compound	symmetry	system	theory	result	experiment
Co1 Ir1 Mo2	P3m1	+1% biaxial strain parallel to (0001)	GGA-PBEsol	εzz (z normal to the (0001) plane) -0.701 %	-
Ga1 Sb1	-	-	GGA-PBE	Hill-averaged shear modulus GH 28.69 GPa; Young's modulus (Voigt–Reuss–Hill average) 70.86 GPa; second-order elastic constant C11 72.01 GPa; second-order elastic constant C12 30.85 GPa; second-order elastic constant C44 35.84 GPa; VRH Poisson's ratio 0.235	shear modulus 34.2 GPa (isotropic average of measured elastic constants), Young's modulus 76 GPa (sphalerite), C11 89.7 GPa (302 K, ultrasonic pulse-echo), C12 40.26 GPa (zincblende, 298 K), C44 43.2 GPa (cubic), Poisson's ratio 0.3 (sphalerite)